Computed values

| Formula | Symmetry | Case | Method | Remark | Result | measured |
|---|---|---|---|---|---|---|
| GaPO4 | I-4 | +1% uniaxial deformation along [110] | MACE-MPA-0 (machine-learned potential) | - | cell volume per atom 16.1 Å³ per atom | unstrained GaPO4 (P3121): volume 12.74 Å³/atom (293 K, diffraction) |
| SrCaRh4Sn4 | Cmmm | +1.5% uniaxial deformation along [001] | r2SCAN+rVV10 | - | density of electronic states g(E) within roughly 0.2 eV on either side of the Fermi level 0.394 states/eV per atom | - |
| TaMo4 | I4/m | +3.6% biaxial strain in the (001) plane | AM05 | - | cell volume per atom 16.4 Å³ per atom | - |
| CsSnTe2S | P1 | - | PET-OMat-S (machine-learned potential) | - | ΔEf -0.57 eV/atom | - |
| Na2TlNbO4 | I-42m | - | MACE-MPA-0 (machine-learned potential) | doubtful: it relaxed to a cell whose proportions differ from the given one's by over 8% | cell volume per atom 18.0 Å³ per atom | - |
| Sc2FeRuIn2 | Amm2 | - | HSE06 | - | ΔEf -0.20 eV/atom | - |
| BiNbO4 | C2/c | ε_biax = +2% in the (001) plane, all other strains zero | MACE-MPA-0 (machine-learned potential) | - | E_strained − E_unstrained 8.375 meV per atom; mean in-plane stress (negative in compression) 4.578 GPa | - |
| Ba2MgAlBO6 | R3m | - | r2SCAN | - | mass per unit volume 4.872 g/cc; average nearest-neighbor distance ⟨dNN⟩ 1.813 Å; lattice constant a 5.628 Å; c 16.13 Å; avg. distance from B to its 3 NNs 1.396 Å; avg. distance from Al to its 3 NNs 1.678 Å | - |
| chalcopyrite CuGaSe2 | I-42d | - | mBJ | - | calculated E_gap 1.02 eV | band gap 1.7 eV (chalcopyrite) |
| PbSiO4 | P222_1 | - | HSE12 | - | calculated Eg (direct) 3.541 eV | - |
| Mg4MnSe2Te3 | Imm2 | in the unit cell of Cd4MnSe2Te3 | r2SCAN | without LO-TO splitting | highest phonon wavenumber at q = 0 (without LO–TO splitting) 287 cm-1 | - |
| LiSrAs | P6_3/mmc | - | HSE06 | - | lattice constant a 4.478 Å; c 8.184 Å; mass per unit volume 3.960 g/cc; average nearest-neighbor distance ⟨dNN⟩ 2.823 Å | - |